DFT results

In₂Ga₅Sb₇ (space group R3m) / MACE-MPA-0 (machine-learned potential) / GH: 22.33 GPa / Hill Young's modulus EH: 57.66 GPa / C11: 81.40 GPa / C12: 29.77 GPa / C13: 25.39 GPa / C33: 89.88 GPa
Ag₂InBSe₄ (space group I4̄) / r2SCAN+D3(BJ) / atomic volume: 23.1 Å3/atom
LiYS₂ (space group I4₁/amd) / MACE-MPA-0+D3(BJ) (machine-learned potential) / min. optical phonon freq. at Γ (imag. as negative): 98.28 cm-1
Ba2Pd2SiGe5 (space group Amm2) / DFT-HSE06 / average DOS within approximately ±0.2 eV of the Fermi level: 0.307 states/eV per atom
In₂Al₂P₃As (space group R3m), +3% (0001) biaxial strain / DD-r2SCANH / calculated direct band gap: 1.782 eV
MgZn₄S₅ (space group R3m) / DFT-r2SCAN / electron band mass: 0.21 m₀
Ti₅Pd (space group Cmmm) / optB86b-vdW (remark: doubtful: it includes the strain energy of another functional's geometry) / E_form: -0.19 eV/atom
magnesite (MgCO3) (space group R-3c), at 5 GPa / DFT-PBEsol / atomic volume: 8.9 Å3/atom; vs expt.: MgCO3 (R-3c) at ambient pressure: volume 9.32 Å³/atom (diffraction)